Calculated properties

HSE12s gives LiMgPdSn-type CrFeCoGe ((001) biaxial strain, ε∥ = +1.6%, ε⊥ = 0) a density of states N(E) averaged over approximately EF ± 0.2 eV of 0.442 states/eV per atom, a degree of spin polarisation around EF of -17.93 % and a largest on-site spin moment of 3.024 μB.
BEEF-vdW predicts that Sr2Zn3Cd5 (space group P-4m2) has a density of states N(E) averaged over approximately EF ± 0.2 eV of 0.610 states/eV per atom.
PBEsol predicts that Nb3Cr (space group Immm) has a density of states N(E) averaged over approximately EF ± 0.2 eV of 1.081 states/eV per atom, a mean Fermi speed of 4.170 10⁵ m/s, a Voigt–Reuss–Hill shear modulus of 23.17 GPa, a Hill-averaged Young's modulus of 66.88 GPa, a structural energy difference relative to the C2/m form of 0.21 meV per atom and a ν (Hill average) of 0.443.
LDA gives MoAg (space group No. 51) (constrained to the MoPt lattice) a density of states N(E) averaged over approximately EF ± 0.2 eV of 0.746 states/eV per atom and a mean Fermi speed of 4.331 10⁵ m/s.
LDA gives V4Mo3Rh (space group No. 123) a density of states N(E) averaged over approximately EF ± 0.2 eV of 0.910 states/eV per atom.
LAK predicts that B19 MoRh (uniaxially strained by +1.2% along [100]) has a density of states N(E) averaged over approximately EF ± 0.2 eV of 0.771 states/eV per atom and a mean Fermi speed of 5.331 10⁵ m/s.
PBEsol+SOC gives fluorite-type NiSi2 a density of states N(E) averaged over approximately EF ± 0.2 eV of 0.297 states/eV per atom and a mean Fermi speed of 6.517 10⁵ m/s.
r2SCAN+SOC gives Np (space group No. 129) (+2.4% (001) biaxial strain) a density of states N(E) averaged over approximately EF ± 0.2 eV of 2.667 states/eV per atom, a mean Fermi speed of 1.558 10⁵ m/s and a mean in-plane normal stress in the tension-positive convention of 9.338 GPa.
LDA predicts that TiNi2Ga (space group No. 123) ((001) biaxial strain, ε∥ = +1.6%, ε⊥ = 0) has a density of states N(E) averaged over approximately EF ± 0.2 eV of 0.839 states/eV per atom and a mean Fermi speed of 2.446 10⁵ m/s.
Experimentally, unstrained TiCo2Al (Fm-3m) has an ordered moment of 0.35 μB (for Co). r2SCAN gives Heusler TiCo2Al (space group No. 225) (uniaxially strained by +1% along [001]) a density of states N(E) averaged over approximately EF ± 0.2 eV of 0.295 states/eV per atom, a mean Fermi speed of 4.322 10⁵ m/s, a degree of spin polarisation around EF of 98.79 %, a largest on-site spin moment of 0.822 μB, an energy relative to the unstrained structure of 0.835 meV per atom and a uniaxial normal stress (compression negative) of 2.272 GPa.
vdW-DF predicts that Hf2Rh3 (space group Immm) (on the lattice of V2Rh3) has a density of states N(E) averaged over approximately EF ± 0.2 eV of 0.593 states/eV per atom.
r2SCAN gives Pt4NiHg (space group No. 123) a density of states N(E) averaged over approximately EF ± 0.2 eV of 0.597 states/eV per atom, a largest on-site spin moment of 1.073 μB and a M_orb for the most magnetic atomic species of 0.026 μB.
rVV10 predicts that ZrMo2Se4Te2 (space group No. 8) has a density of states N(E) averaged over approximately EF ± 0.2 eV of 0.538 states/eV per atom.
r2SCAN predicts that MnFe4Co2Pt (space group No. 139) has a density of states N(E) averaged over approximately EF ± 0.2 eV of 0.483 states/eV per atom, a degree of spin polarisation around EF of -39.00 %, a Voigt–Reuss–Hill shear modulus of 83.42 GPa, a Hill-averaged Young's modulus of 215.1 GPa, an elastic stiffness coefficient c11 of 246.2 GPa and an elastic stiffness coefficient c12 of 137.4 GPa.
PBEsol predicts that Y3Sc3C2 (space group No. 5) (remark: doubtful: the average over energy may be far from the value at the Fermi level itself, and can even change the other way) has a density of states N(E) averaged over approximately EF ± 0.2 eV of 1.169 states/eV per atom.
optPBE-vdW gives Pt4Ni5 (space group No. 139) a density of states N(E) averaged over approximately EF ± 0.2 eV of 1.667 states/eV per atom, a degree of spin polarisation around EF of -48.07 % and a largest on-site spin moment of 0.678 μB.